- YH3 (space group Fm-3m), -1.2% biaxial strain in the (001) plane: PET-OMat-S (machine-learned potential) volume 8.6 Å³ per atom; vs lab value: unstrained YH3 (P-3c1): volume 9.57 Å³/atom (diffraction)
- rhombohedral intermetallic Nb7Co6 (space group R-3m, no. 166), ε_[0001] = -0.5%, uniaxial: DFT-PBEsol volume 13.8 Å³ per atom